DFT results

MACE-MPA-0+D3(BJ) (machine-learned potential) run on ordered Mg0.5Zn0.5O in P3m1, ordered, space group P3m1, 25% unlike pairs finished: atomic volume = 12.0 Å3/atom
PBE run on ordered NiSi0.25Ge0.75 in Pm, -0.8% equibiaxial strain in (100) finished: density of electronic states g(E) within roughly 0.2 eV on either side of the Fermi level = 0.288 states/eV per atom
EAM (force field) run on α-zirconium in P6_3/mmc, at 4 GPa finished: atomic volume = 22.5 Å3/atom; vs measured: Zr (P63/mmc) at ambient pressure: volume 23.28 Å³/atom (diffraction)
PBEsol run on intermetallic MoAl2 in P4/mmm finished: atomic volume = 18.7 Å3/atom
PBE run on cadmium mercury zinc selenide CdHgZn2Se4 in P3m1 finished: computed energy band gap = 0.21 eV
PBEsol run on zinc-blende aluminum phosphide, -1.6% equibiaxial strain in (111) finished: directionally averaged hole effective mass (harmonic mean) = 0.353 m_e, strain energy Es = 6.265 meV/atom, mean in-plane stress σ∥ (positive = tensile) = -3.102 GPa
SevenNet-l3i5 (machine-learned potential) run on intermetallic PtCu6Al in R-3m finished: atomic volume = 12.6 Å3/atom
r2SCAN run on cubic BaMoO3, +3% equibiaxial strain in (110) finished: density of electronic states g(E) within roughly 0.2 eV on either side of the Fermi level = 0.407 states/eV per atom, strain energy Es = 21.35 meV/atom, mean in-plane stress σ∥ (positive = tensile) = 8.820 GPa
PBE run on Cs3BiSbBr9 in P3m1, uniaxial strain ε = -2.4% along [1-100] finished: cell parameter a = 8.055 angstrom, c-axis length = 10.08 angstrom, density = 4.182 g/cc, average nearest-neighbour interatomic distance = 3.056 angstrom, shortest Bi–X distance (X in the first shell) = 2.774 angstrom, maximum distance from Bi to its first-shell neighbors = 2.998 angstrom
Tersoff (force field) run on ordered Ge0.25Si0.75 in P2/m finished: lowest Γ-point phonon frequency excluding acoustic modes (imaginary reported as negative) = 133.3 cm⁻¹
LDA run on Sr2SnTiO6 in Amm2 finished: density = 5.890 g/cc, average nearest-neighbour interatomic distance = 2.079 angstrom, cell parameter a = 7.863 angstrom, b-axis lattice constant = 5.597 angstrom, c-axis length = 5.609 angstrom, Sn-site bond length averaged over the 6 nearest neighbours = 2.000 angstrom
MACE-MPA-0 (machine-learned potential) run on LuTaO4 (lutetium tantalate) in Pc (remark: without LO-TO splitting) finished: highest Γ-point phonon frequency = 803 cm⁻¹
PBE run on hafnium cobalt nickel silicide HfCoNiSi2 in I-4m2, shear strain of +2.25% between the [100] and [001] directions finished: density of electronic states g(E) within roughly 0.2 eV on either side of the Fermi level = 0.525 states/eV per atom, electron spin polarization in an energy window around EF = 2.17 %, largest local magnetic moment (spin contribution) = 0.611 μB, strain energy Es = 2.201 meV/atom, shearing stress = 2.302 GPa
PBE run on Ga3AlN4 in Pm, -2.25% biaxial strain in the (001) plane finished: effective mass of electrons = 0.21 m_e
PBEsol run on lanthanum scandium ruthenium oxide La2ScRuO6 in P4/mmm, at 6 GPa finished: ΔV/V = -2.924 %
PET-OMat-S (machine-learned potential) run on B2 iron monoaluminide, +0.8% equibiaxial strain in (001) finished: atomic volume = 11.9 Å3/atom; vs measured: unstrained FeAl (Pm-3m): volume 12.32 Å³/atom (diffraction)
PBE run on La2GeSiO7 in Cm finished: density = 4.755 g/cc, average nearest-neighbour interatomic distance = 1.824 angstrom, cell parameter a = 7.373 angstrom, b-axis lattice constant = 9.632 angstrom, c-axis length = 4.922 angstrom, conventional-cell β = 101.4 deg
PBE run on cubic perovskite potassium nickel trifluoride in Pm-3m (remark: doubtful) finished: directionally averaged hole effective mass (harmonic mean) = 9.023 m_e
PBE run on VSe2 (vanadium diselenide), isolated sheet (remark: without LO-TO splitting) finished: highest Γ-point phonon frequency = 352 cm⁻¹
PBEsol run on intermetallic FePtPdNi in Pmmm finished: cell parameter a = 3.634 angstrom, b-axis lattice constant = 3.793 angstrom, c-axis length = 3.807 angstrom, density = 13.16 g/cc, average nearest-neighbour interatomic distance = 2.626 angstrom
SevenNet-l3i5 (machine-learned potential) run on Mg2Ni3Ga in R-3m, +4.5% uniaxial strain along [1-100] finished: strain energy Es = 9.819 meV/atom, stress along the uniaxial loading direction (positive for tension) = 5.021 GPa
revPBE run on NbZr2O6 in I4/mmm (remark: doubtful: it includes the strain energy of another functional's geometry) finished: formation energy = -2.96 eV per atom
r2SCAN run on intermetallic MnCo in P-6m2, ε = +3% along [0001], all other strain components zero finished: density of electronic states g(E) within roughly 0.2 eV on either side of the Fermi level = 1.383 states/eV per atom, average band velocity magnitude at EF = 3.116 10⁵ m/s, strain energy Es = 15.40 meV/atom, stress along the uniaxial loading direction (positive for tension) = 15.82 GPa
EAM (force field) run on intermetallic Pd2Ag3 in P4/mmm finished: elastic constant C11 = 114.9 GPa, elastic constant C12 = 136.9 GPa, elastic constant C13 = 112.3 GPa, elastic constant C33 = 128.9 GPa, elastic constant C44 = 58.15 GPa
PBE run on vanadium niobium oxide VNbO4 in Cmmm finished: density of electronic states g(E) within roughly 0.2 eV on either side of the Fermi level = 0.562 states/eV per atom, electron spin polarization in an energy window around EF = 82.81 %, largest local magnetic moment (spin contribution) = 1.495 μB
PET-OMat-S (machine-learned potential) run on intermetallic Mn2CoPdNi12 in I4/mmm finished: lowest Γ-point phonon frequency excluding acoustic modes (imaginary reported as negative) = 124.5 cm⁻¹
r2SCAN run on ordered In0.5Al0.5Sb in P-4m2, uniaxial strain ε = +2.4% along [001] (remark: without LO-TO splitting) finished: highest Γ-point phonon frequency = 312 cm⁻¹
rev-vdW-DF2 run on WS2, sheet finished: mean in-plane stiffness (2D Young's modulus) = 145.5 N/m
PBE run on C40 chromium disilicide, at 3 GPa finished: cell parameter a = 4.382 angstrom, c-axis length = 6.332 angstrom, density = 5.117 g/cc, average nearest-neighbour interatomic distance = 2.460 angstrom, shortest Cr–X distance (X in the first shell) = 2.462 angstrom, maximum distance from Cr to its first-shell neighbors = 2.533 angstrom; vs measured: CrSi2 (C40, P6222) at ambient pressure: density 4910 kg/m³; CrSi2 (γ hP9, P6222) at ambient pressure: a = 4.42 Å
r2SCAN run on Ag (silver) in R-3m, uniaxial strain ε = +3% along [1-100] finished: computed energy band gap = 0.00 eV; vs measured: unstrained Ag (Fm-3m): band gap 0 eV (a metal, no gap)
PBEsol run on ordered Si0.5Ge0.5 in P-6m2 finished: atomic volume = 21.4 Å3/atom
Tersoff (force field) run on hexagonal-diamond Ge in P63/mmc, +3.6% shear strain between [11-20] and [0001] finished: lowest Γ-point phonon frequency excluding acoustic modes (imaginary reported as negative) = 108.7 cm⁻¹